r2SCAN gives CuZnVO4(OH) (P2_12_12_1, #19) (remark: the magnetic order is undecided) a magnetic moment per atom of 0.11 μ_B/atom. r²SCAN+U predicts that CrMoF6 (R-3, #148) has a theoretical density of 4.23 g cm⁻³ and an E_compound − E_competing phases of -6 meV atom⁻¹. G0W0@r²SCAN gives PoTe2 (P-3m1, #164) a G0W0 quasiparticle lifetime of electrons 2 eV above the Fermi level of 16.5 fs, a single-shot GW inelastic MFP of excited electrons at 2 eV of 16.3 nm, a single-shot GW inelastic MFP of excited electrons at 5 eV of 6.5 nm, a τ_h at 2 eV (G₀W₀) of 10.5 fs and an inelastic mean free path (IMFP) of 2 eV holes from G₀W₀ of 9.9 nm. Boltzmann equation in PET-MAD, on a structure that the potential relaxed and DFT didn't predicts that ScAsO4 (I41/amd) (temperature: 300) has a wave-like tunneling fraction of κ_L at room temperature from the Boltzmann transport equation with a machine learning potential of 5.00 %, a fractional four-phonon scattering rate Γ_4/Γ_tot of heat-carrying phonons at room temperature from the Boltzmann transport equation (BTE) using an ML interatomic potential of 6.0 %, a MLIP-BTE mean free path Λ_50 at 50% thermal conductivity accumulation at room temperature of 26.7 nm, a lattice contribution to the a-axis thermal conductivity at room temperature (MLFF + BTE) of 9.35 W/(m·K), a lattice thermal conductivity κ_b at room temperature from BTE calculations with an ML potential of 9.35 W/(m·K) and a κ_L along c at room temperature (MLIP-BTE) of 13.49 W/(m·K). Boltzmann equation in r²SCAN gives CdAl4P4S (I-4, #82) (temperature: 300) an orientationally averaged κ_lat at room temperature from r2SCAN of 12.6 W/(m·K), a κ_lat along the lowest-conductivity axis (T = 300 K, BTE, r²SCAN) of 12.08 W/(m·K), a κ_L,max/κ_L,min at room temperature (r2SCAN, BTE) of 1.07, a mean relative spectral width of the phonon modes at room temperature from Boltzmann transport theory at the r²SCAN level of 0.67 % and a fraction of the phonon thermal conductivity carried by interband tunneling at room temperature (r2SCAN BTE) of 1.11 %. PBEsol gives the (211) surface of Sc2Hg2O (Fd-3m, #227) a work function Φ of 3.27 eV. a learned potential gives HgGe2Si20P6H6 (R-3, #148) (pair: Ge Si) an energy cost of the most favorable two-atom site exchange from a machine learning interatomic potential, in cells relaxed by that potential and not by DFT of 0.12 eV and a MLIP energy of the most stable alternative ordering relative to the crystal (smallest cells, or any cell if clearly below the crystal, relaxed with the MLIP but not DFT) of 3 meV atom⁻¹. r²SCAN+U+rVV10 gives CuMg4O5 (C2/m, #12) a calculated bandgap energy of 1.38 eV. Measurements on GaN (P63mc) find a formation enthalpy of -100 kJ/mol. r2SCAN predicts that GaN (R3m, #160) has a formation energy from the elements of -0.65 eV atom⁻¹. HSE06 gives Al4GeAs2Se (I-4) a calculated bandgap energy of 1.63 eV. phonons alone in r²SCAN, at 300 K gives C49-TiSi2 an electronic mean free path ℓ at room temperature from r²SCAN, with any spin–orbit coupling correction included of 14.2 nm and a r2SCAN electron-phonon resistivity at room temperature, SOC-corrected where applicable of 17.04 μΩ-cm. r2SCAN predicts that BaMgMo3O8 (P63mc) has a theoretical density of 4.97 g cm⁻³, an E_compound − E_competing phases of 109 meV atom⁻¹ and an E_coh of 5.72 eV atom⁻¹.